Calculations on GaInAsSb (R3m, No. 160) with PET-OMAD-S (machine-learned potential) yield a volume of 29 Å³ per atom.

Calculations on Sr₂MgReSe₆ (Fm3̄m, No. 225) with MACE-MPA-0 (machine-learned potential) yield a volume of 26 Å³ per atom.

Calculations on RuCoPtSi₆ (P3̄m1, No. 164) (P3̄m1-ordered, unlike-pair fraction 33%) with PET-OMat-S (machine-learned potential) yield a volume of 15 Å³ per atom.

With optB88-vdW, we obtain for SiSSe (P3m1) a volume of 20 Å³ per atom.

When unstrained NbC (Fm-3m) is measured, the volume is 11.16 Å³/atom (diffraction). Calculations on rock-salt niobium(IV) carbide (Fm3̄m, No. 225) ((111) biaxial strain, ε = -1.5%) with PBEsol yield a volume of 11 Å³ per atom.

With PBE, we obtain for Sr₂CuCl₄I₂ (I4/mmm, No. 139) (P = 4.5 GPa) a volume of 29 Å³ per atom.

With PBE, we obtain for Er₃Co₁₁C₄ (P6/mmm, No. 191) a volume of 11 Å³ per atom.

When GaPO4 (P3121) at ambient pressure is measured, the volume is 12.74 Å³/atom (293 K, diffraction). Calculations on quartz-type gallium(III) phosphate (P = 8 GPa) with SevenNet-l3i5 (machine-learned potential) yield a volume of 12 Å³ per atom.

With PBE, we obtain for scandium orthotantalate (Cmc2₁, No. 36) a volume of 13 Å³ per atom.

Calculations on Si₅GeSb₈ (Cc, No. 9) with PET-MAD-S 1.6 (machine-learned potential) yield a volume of 30 Å³ per atom.

Calculations on BaSrIn₂O₅ (Cc, No. 9) ([100] axis strained uniaxially by +0.5%) with PBE yield a volume of 17 Å³ per atom.

Calculations on Y₆InAlN₈ (C2/m, No. 12) ([100] axis strained uniaxially by +0.75%) with r²SCAN yield a volume of 14 Å³ per atom.

Calculations on LuVGe₄ (F222, No. 22) with PBEsol yield a volume of 17 Å³ per atom.

With PBEsol, we obtain for Zn₂SSe (P3m1, No. 156) a volume of 21 Å³ per atom.

With PBE, we obtain for Al2CTe (R3m) a volume of 20 Å³ per atom.

Experimentally, SrF2 (Fm-3m) has a volume of 16.26 Å³/atom (diffraction). Calculations on orthorhombic strontium difluoride with PBE yield a volume of 15 Å³ per atom.